Calculated properties

HSE06@PBE predicts that the (010) surface of cotunnite (PbCl2) (Pnma) (4.5 Å film) has an ionization potential (IP) of 7.93 eV.
PBE gives the (11-20) face of α-lithium gallate (4.4 Å thick) an ionization potential (IP) of 5.49 eV.
LDA predicts that the (0001) face of β-germanium nitride (No. 176) (7.7 Å thick) has an ionization potential (IP) of 6.23 eV.
LDA gives a sheet of CdMnCl4 (P2/m) (2 layers) an ionization potential (IP) of 6.47 eV.
PBEsol predicts that a sheet of ZrTiSnSe6 has an ionization potential (IP) of 5.59 eV.
PBE0@PBE gives the (110) face of ordered Ge0.5Si0.5O2 (No. 20) (15.2 Å thick) an ionization potential (IP) of 10.04 eV.
In experiments on the (110) surface of CdTe (F-43m), the ionisation energy is 5.8 eV ((110) face). r²SCAN gives the (110) face of zincblende cadmium telluride (No. 216) (11.7 Å thick) an ionization potential (IP) of 5.54 eV.
PBE predicts that the (010) face of In2GaSb2As (No. 8) (6.7 Å thick) has an ionization potential (IP) of 4.73 eV.